HSE06, corrected for spin-orbit coupling predicts that orthorhombic BaHgS2 (Pmc21) has a calculated minimum vertical gap between the valence and conduction bands of 2.05 eV.
revPBE gives BaLa2ZnO5 (I4/mcm) a volume per atom of 16.0 Å3/atom. Experiment gives BaLa2ZnO5 (I4/mcm) a volume of 15.38 Å³/atom (diffraction).
vdW-DF2 predicts that cubic LuH2 has a volume per atom of 11.1 Å3/atom. Measurements on it find a volume of 10.62 Å³/atom (diffraction).
BEEF-vdW predicts that B20 CoSi (P213) has a Co spin moment of 0.00 μB.